Simulation summary

* Sn4PbGeSi2 [Cm, monoclinic]: GGA-PBEsol density of states within about 0.4 eV of the Fermi level 0.168 states/eV per atom, highest zone-centre vibration of the computed cell 358.8 cm⁻¹, energy of mixing from Sn2GeSi and Sn2PbSi in the C2/m structure 7.224 meV/atom
* YLaIrZn [F-43m, cubic]: r²SCAN electron-phonon coupling constant λ 0.498, electrons' mean free path at 300 K 5.252 nm
* Na2SrPbI6 [R3, rhombohedral]: r²SCAN (remark: without LO-TO splitting) top optical phonon 140 cm-1
* Mg2GeO4 [Fd-3m]: vdW-DF2 volume 11 Å³/atom; vs lab value: volume 10.01 Å³/atom (diffraction)
* SrCaO2 [I41/amd], +3% uniaxial strain along [110]: GGA-PBEsol lowest optical phonon at the zone centre (negative if imaginary) 123.8 cm⁻¹, mean electronic relative permittivity 3.865, long-wavelength refractive index (mean over directions) 1.966
* Mg3Zn4O7 [R3m, rhombohedral]: GGA-PBEsol calculated smallest direct gap 1.199 eV
* CuAlCl4 [I-4]: PBE0 calculated smallest direct gap 5.424 eV; vs lab value: CuAlCl4 (P-42c): optical gap 4.39 eV (powder, diffuse reflectance)
* Cs2Na2OIBr [I4mm, tetragonal]: MACE-MPA-0 (machine-learned potential) (remark: without LO-TO splitting) top optical phonon 284 cm-1